Calculated properties

[GGA-PBEsol] CoPd2Au2Cu in Pm, biaxial ε_∥ = +2%, (001) plane: density of states within about 0.2 eV of the Fermi level = 1.018 states/eV per atom, spin polarisation near the Fermi level = -65.86 %, largest spin moment on one atom = 2.020 μB
[optB88-vdW] WC-type VN in P-6m2 (remark: doubtful): density of states within about 0.2 eV of the Fermi level = 0.169 states/eV per atom
[GGA-PBE] Al4As3Sb in R3m, +1% biaxial strain in the (0001) plane (remark: without LO-TO splitting): top optical phonon = 362 cm⁻¹
[MACE-MPA-0 (machine-learned potential)] NbWMoSi6 in Imm2 (remark: without LO-TO splitting): top optical phonon = 395 cm⁻¹
[r2SCAN+D3(BJ)] InGaNAs in Cm: energy of formation = 0.0 eV per atom
[r2SCAN+D3(BJ)] ordered BiSbSe0.5Te2.5 in Cm (remark: doubtful: the gap is so narrow that the bands may be inverted): hole mass (harmonic mean over directions) = 0.055 m_e
[GGA-PBE] CsCl-type RuAl, +0.8% strain applied along the [001] axis: volume = 14 Å³ per atom [experiment: unstrained RuAl (Pm-3m): volume = 13.39 Å³/atom (diffraction)]
[r²SCAN] Cs4Si3Se3 in Fmm2: calculated band gap = 0.0 eV
[GGA-PBEsol] CoCuAl5 in Cm, biaxial ε_∥ = -0.5%, (010) plane: volume = 14 Å³ per atom
[AM05] IrSb3 in Im-3: volume = 25 Å³ per atom [experiment: volume = 24.73 Å³/atom (diffraction)]
[GGA-PBEsol] InSi2SbO8 in I-4m2: energy of formation = -2.1 eV per atom
[MACE-MPA-0 (machine-learned potential)] TiTaRu4 in F-43m: bulk modulus = 252 GPa
[GGA-PBEsol] Cs2AgSbCl6 double perovskite in Fm-3m, +3% biaxial strain in the (001) plane, other dimensions held: lowest optical phonon at the zone centre (negative if imaginary) = 22.56 cm⁻¹, mean electronic relative permittivity = 4.543, long-wavelength refractive index (mean over directions) = 2.132, birefringence (extraordinary less ordinary index) = 0.063
[GGA-PBEsol] sinoite (Si2N2O), (100) biaxial strain, ε_∥ = +3%, ε_⊥ = 0 (remark: without LO-TO splitting): top optical phonon = 1039 cm⁻¹
[GGA-PBE] Cd3Pr in R-3m: largest spin moment on one atom = 2.166 μB
[GGA-PBEsol] Ag2InSn in P4/mmm, biaxial ε_∥ = +1%, (001) plane: volume = 21 Å³ per atom